{"compound": "(010) ordered Ga0.75Al0.25Sb surface", "space_group": "Cm", "system": "4.3 Å thin film", "method": "PBEsol", "surface energy per unit area [J/m²]": 0.5}
{"compound": "MnSe", "space_group": "P-3m1", "system": "neutral selenium-site vacancy, 36-atom supercell", "method": "PBEsol", "M_tot per cell [μB]": 0.000, "largest atomic spin magnetic moment [μB]": 4.016}
{"compound": "TaNb2Ru9", "space_group": "P-3m1", "method": "MACE-MPA-0 (machine-learned potential)", "c44 [GPa]": 93.54}
{"compound": "CrB-type ZrPt", "method": "CHGNet 0.3.0 (machine-learned potential)", "remark": "doubtful: it relaxed to a cell whose proportions differ from the given one's by over 8%", "volume per atom [Å³/atom]": 20, "observed": "ZrPt (Pm-3m): volume = 18.13 Å³/atom (diffraction)"}